Simulation summary

r2SCAN predicts that titanium mononitride has a bulk modulus of 298 GPa. Measurements on it find a bulk modulus of 318 GPa (rock-salt).
r2SCAN predicts that ilmenite sodium niobium oxide has a bulk modulus of 87 GPa. When NaNbO3 (Pbcm) is measured, the bulk modulus is 157.5 GPa (298 K).
r2SCAN predicts that Ti2CoB2 (titanium cobalt boride) (Cmmm) has a bulk modulus of 209 GPa.
r2SCAN+rVV10 predicts that ThCl2F2 (C2/m) has a bulk modulus of 31 GPa.
r2SCAN predicts that intermetallic Pd6InPb (Fm-3m) has a bulk modulus of 153 GPa.
PBE predicts that KNaCdTe2 (potassium sodium cadmium telluride) (P-1) has a bulk modulus of 14 GPa.
r2SCAN predicts that KRh2Sb2 (potassium rhodium antimonide) (I4/mmm) has a bulk modulus of 40 GPa.
PBE predicts that thiospinel nickel cobalt sulphide has a bulk modulus of 128 GPa.
r2SCAN gives MnCo3B4 (manganese cobalt boride) (Pmm2) a bulk modulus of 262 GPa.
r2SCAN predicts that BaRh6B4 (barium rhodium boride) (P6/mmm) (ISPIN = 1) has a bulk modulus of 188 GPa.
PBE gives cerium disilicide (I4_1/amd) a bulk modulus of 93 GPa.
r2SCAN predicts that intermetallic YNi4Zn (P-6m2) has a bulk modulus of 151 GPa.
r2SCAN gives CsNaV2O6 (cesium sodium vanadium oxide) (C2/c) a bulk modulus of 30 GPa.
r2SCAN+rVV10 gives HfBe4C3 (hafnium beryllium carbide) (R-3m) a bulk modulus of 219 GPa.
r2SCAN gives Re2OsC (rhenium osmium carbide) (P-3m1) a bulk modulus of 422 GPa.
PBE predicts that rhenium(IV) oxide (Fm-3m) (ISPIN = 1) has a bulk modulus of 315 GPa.
PBE predicts that MgNb2B5 (magnesium niobium boride) (Cmcm) has a bulk modulus of 231 GPa.
r2SCAN predicts that intermetallic Pr3MnBi5 (P6_3/mcm) has a bulk modulus of 55 GPa.
r2SCAN+rVV10 predicts that KAuTe4 (potassium gold telluride) (P2/c) has a bulk modulus of 18 GPa.
r2SCAN+U predicts that FeTaO4 (Cmmm) has a bulk modulus of 213 GPa.
r2SCAN predicts that GdHfN2 (gadolinium hafnium nitride) (R-3m) has a bulk modulus of 218 GPa.
r2SCAN predicts that LaZn2Sb2 (lanthanum zinc antimonide) (P-3m1) (ISPIN = 1) has a bulk modulus of 58 GPa.
PBE gives Sm2Ti2O5S2 (I4/mmm) a bulk modulus of 129 GPa.
PBE gives HoTa4C5 (holmium tantalum carbide) (R-3m) a bulk modulus of 276 GPa.
r2SCAN+rVV10 gives Pb2OF2 (P4_2/nmc) a bulk modulus of 39 GPa.
PBE gives ZrSiSb (P4/nmm) a bulk modulus of 107 GPa.
r2SCAN gives elpasolite K2LiAlF6 a bulk modulus of 58 GPa.
r2SCAN+rVV10 gives calcium dioxide (C2/c) a bulk modulus of 107 GPa.
r2SCAN gives GdZnSi (gadolinium zinc silicide) (P6_3/mmc) a bulk modulus of 89 GPa.
r2SCAN predicts that MoReRuB (Amm2) has a bulk modulus of 340 GPa.
r2SCAN gives V3Mn3BeSi2 (vanadium manganese beryllium silicide) (P-62m) a bulk modulus of 118 GPa.
r2SCAN+rVV10 predicts that claudetite (diarsenic trioxide) (P2_1/c) has a bulk modulus of 22 GPa. As measured, it has a bulk modulus of 21 GPa (synchrotron powder diffraction in helium to 30 GPa).